DFT results

orthorhombic hafnium zirconium niobium nitride (Hf$_{2}$ZrNbN$_{4}$) [Cmmm, #65] was studied in PBEsol, where its computed energy band gap equals 0.0 eV.

Within PBEsol, Li2CdSiO4 [C2/m] (-2.4% biaxial strain in the (001) plane) is found to have a lattice parameter a of 9.440 Å, a cell parameter along the b axis of 2.759 Å, a lattice constant c of 5.760 Å, a mass density of 4.857 g/cm^3, a ⟨d$_{NN}$⟩ of 1.889 Å and a minimum first-shell coordination distance d$_{min}$ of Si of 1.774 Å.

Measurements on unstrained AlTaO4 (C2/m) find a volume of 11.73 Å³/atom (diffraction). Within PET-OMat-S (machine-learned potential), tetragonal aluminum tantalum oxide (AlTaO$_{4}$) [I4$_{1}$md, #109] (under biaxial strain of +1.5% in the (001) plane) is found to have a cell volume per atom of 11 Å^3/atom.

Within PBE+D3(BJ), Mg2CdZnS4 [P4mm] is found to have a computed lowest direct band-gap energy E$_{dir}$ of 1.439 eV.

Within PET-OMat-S (machine-learned potential), monoclinic Hf$_{3}$Nb$_{3}$C$_{2}$N$_{4}$ [C2/m, #12] is found to have a bulk modulus B$_{0}$ of 260 GPa.

Within PBEsol, monoclinic tantalum vanadium selenide (TaVSe$_{5}$) [Pm, #6] is found to have a formation energy from the elements of -0.4 eV/atom.

hexagonal Mn$_{2}$S$_{3}$O$_{9}$ [P6$_{3}$/m, #176] was studied in PBE+U, where its lattice parameter a equals 8.082 Å and its lattice constant c equals 7.731 Å.

Within revPBE, a 2D sheet of InAsS$_{4}$ (biaxially strained in plane by +2%) is found to have an electron work function of 6.2 eV.

When WP (Pnma) at ambient pressure is measured, the volume is 14.39 Å³/atom (diffraction). cubic tungsten phosphide (WP) [Fm$\bar{3}$m, #225] (P = 2.5 GPa) was studied in PET-OMat-S (machine-learned potential), where its cell volume per atom equals 15 Å^3/atom.

When CrSb (NiAs type, P63/mmc) is measured, the ordered moment is 2.8 μB (for Cr, neutron diffraction). Within AM05, zinc-blende CrSb [F$\bar{4}$3m, #216] is found to have a density of states within about 0.4 eV of the Fermi energy of 0.469 states/eV per atom, a spin polarization near the Fermi level of 97.74 % and a maximum site-projected spin moment of 3.434 Bohr magnetons.

monoclinic cadmium zinc niobium oxide (CdZnNb$_{2}$O$_{7}$) [C2, #5] was studied in PBE, where its formation energy from the elements equals -2.1 eV/atom.

Measurements on unstrained Si (diamond cubic, Fd-3m) find a band gap of 1.12 eV (300 K, absorptance spectroscopy with Tauc analysis). Si [Pm-3m] (-1% biaxial strain in the (111) plane) was studied in PW91, where its computed energy band gap equals 0.0 eV.